Formula  Space group  System  Functional  Remark  Result  measured
beta-cristobalite silicon(IV) oxide  I-42d  at 8 GPa  r2SCAN meta-GGA  -  effective mass of electrons 0.48 mₑ  SiO2 (amorphous): electron mass = 0.5 m_e (film, tunnelling effective mass, thermally grown thin oxide, Fowler-Nordheim tunnelling)
AlCu  P63/mmc  -  LDA (VWN)  -  near-Fermi-level density of states (DOS, window half-width ≈ 0.2 eV) 0.256 states/eV per atom; average Fermi velocity 7.653 10⁵ m/s  -
sodium antimony hexafluoride  Fm-3m  -1.5% uniaxial strain along [111]  DFT-LDA  doubtful  reciprocal of the direction-averaged inverse hole effective mass 4.203 mₑ  -
ordered Ga0.5Al0.5Sb  P-4m2  -  DFT (PBEsol)  -  lowest zone-center optical phonon frequency (negative if imaginary) 56.61 cm^-1; orientation-averaged phonon thermal conductivity at room temperature 32.72 W/(m K); basal-plane (⊥ c) lattice thermal conductivity at room temperature 33.50 W/(m K); c-axis κ_lat at room temperature 31.17 W/(m K); directionally averaged lattice thermal conductivity at room temperature without isotope scattering 33.46 W/(m K)  -
MgAgAs-type ScAuSn  -  -  r2SCAN meta-GGA  -  cell volume per atom 22.5 Å^3/atom  volume = 22.04 Å³/atom (diffraction)
rhombohedral elemental bismuth  R-3m  -  PET-OMAD-S (machine-learned potential)  -  K_0 34 GPa  bulk modulus = 31.5 GPa (298 K, isothermal)
B1 lead monotelluride  -  -  DFT (PBEsol)  -  polycrystalline shear modulus in the Voigt-Reuss-Hill approximation 27.33 GPa; VRH-averaged elastic modulus E 68.25 GPa; second-order elastic constant C11 126.3 GPa; second-order elastic constant C12 4.73 GPa; second-order elastic constant C44 14.92 GPa; Poisson's ratio (Voigt–Reuss–Hill average) 0.249  shear modulus = 21.1 GPa (300 K, ultrasonic pulse-echo), Young's modulus = 54.1 GPa (300 K, ultrasonic pulse-echo), C11 = 105.3 GPa (single crystal, 300 K), C12 = 7.64 GPa (single crystal, 303.2 K), C44 = 13 GPa (302 K, ultrasonic pulse-echo), Poisson's ratio = 0.26
MgHgS2  P-4m2  -3% uniaxial strain along [001], other dimensions held  PBE+D3(BJ)  -  reciprocal of the direction-averaged inverse hole effective mass 0.352 mₑ; strain-induced change in total energy 4.190 meV/atom; applied uniaxial stress (σ > 0 for tension) -1.894 GPa  -
α-GeTe  R3m  -2% biaxial strain in the (0001) plane  DFT (PBEsol)  -  cell volume per atom 25.6 Å^3/atom  unstrained GeTe (Fm-3m): volume = 27.16 Å³/atom (diffraction)
rock-salt HfN  Fm-3m  -3.6% biaxial strain in the (110) plane, other dimensions held  r2SCAN meta-GGA  -  near-Fermi-level density of states (DOS, window half-width ≈ 0.2 eV) 0.271 states/eV per atom; average Fermi velocity 11.68 10⁵ m/s; isotropically averaged Drude plasma energy 9.798 eV; direction-averaged resistivity scaling figure of merit (ρ_0λ) 6.277 10⁻¹⁶ Ω m²; strain-induced change in total energy 68.73 meV/atom; average in-plane stress (σ_xx + σ_yy)/2 (tensile > 0) -28.88 GPa  HfN (Fm-3m): plasma energy = 8.09 eV (film, 295 K, Drude-Lorentz fit to published optical spectra)
Ru3Rh  P-6m2  -  PET-OMat-S (machine-learned potential)  without LO-TO splitting  highest-frequency Γ mode without LO–TO splitting 263 cm^-1  -
BaMg2Bi2  P-3m1  -  DFT (PBEsol)  without LO-TO splitting  highest-frequency Γ mode without LO–TO splitting 225 cm^-1  -